Simulation summary

Task: estimate the DFT-HSE06 result for Na2BiSbO6 (space group R3).
Answer: formation energy -1.37 eV/atom

Task: estimate the DFT-r2SCAN result for K3LiSi4 (space group Pnma).
Answer: density 1.65 g/cm³, energy above competing phases 17 meV/atom and cohesive energy 3.01 eV/atom

Task: estimate the DFT-r2SCAN result for Cr5S8 (chromium sulfide) (space group C2/m).
Answer: density 3.35 g/cm³, energy above competing phases 43 meV/atom, cohesive energy 4.12 eV/atom and states at Fermi level 0.26 per eV per atom

Q: What does DFT-r2SCAN give for Ta3Co16 intermetallic (space group R3)?
A: The largest atomic moment is 1.93 μB, the magnetisation is 1.21 T, the size of the spin polarisation at Fermi level is 54 % and the lead of parallel spins over the best other order is 89.2 meV per magnetic atom.

Task: estimate the DFT-r2SCAN result for Zr9C6As4 (space group C2/m).
Answer: net magnetic moment 0.00 μB/atom

Task: estimate the DD-RSH-CAM with spin-orbit coupling result for alpha-PbO2-type tin(IV) oxide.
Answer: computed band gap 4.41 eV
As measured, SnO2 (Pbcn) has a band gap of 3.74 eV (film, optical transmission).

Q: What does r²SCAN+rVV10 give for the (210) surface plane of YPdSb (yttrium palladium antimonide) (space group Pnma)?
A: The ionization energy is 3.92 eV.

Q: What does PBEsol, with faces that a learned potential relaxed and DFT didn't give for BaCu2CdO4 (barium copper cadmium oxide) (space group I-42m) (face: (0 0 1))?
A: The formation energy of a 5 nm particle, from slabs that a learned potential relaxed and DFT didn't is -1.109 eV per atom.

Task: estimate the HSE06+D3 result for PtRuP8F24 (space group P-42m).
Answer: volume 16.8 Å³/atom

Task: estimate the vdW-DF-cx result for Sc4O4(OH)2Se (space group R-3m).
Answer: formation energy -2.80 eV/atom

Task: estimate the DFT-HSE06 result for Zr2TiO6 (zirconium titanium oxide) (space group P4_2/mnm).
Answer: volume 11.9 Å³/atom

Q: What does DFT-r2SCAN give for the (02-21) surface plane of Ca3Ge2 (calcium germanide) (space group R-3) (remark: may be polar)?
A: The surface energy is 0.77 J/m2.

Q: What does DFT-r2SCAN give for SmPt4B (samarium platinum boride) (space group P6/mmm)?
A: The bulk modulus is 201 GPa.

Q: What does DFT-HSE06 give for magnesium dimolybdate (space group C2/c)?
A: The computed least direct gap is 5.20 eV.

Q: What does band alignment (HSE06, as a correction to r²SCAN+rVV10) give for the (10-1) surface of YSnF7 (space group P21) (against: CdTe) (remark: the crystal distorts in a learned potential)?
A: The barrier for electrons from CdTe by HSE06 at the most stable face is -0.32 eV, the barrier for holes from CdTe by HSE06 at the most stable face is 5.98 eV and the limiting barrier from CdTe by HSE06 is -0.32 eV.

Task: estimate the band alignment in G0W0 (on r²SCAN's bands) result for the (10-10) surface plane of Pb3Zr2TiO9 (lead zirconium titanium oxide) (space group P3m1) (remark: from the mean of two faces 0.9 eV apart).
Answer: ionisation energy by G0W0 6.95 eV and electron affinity by G0W0 at the most stable face 2.41 eV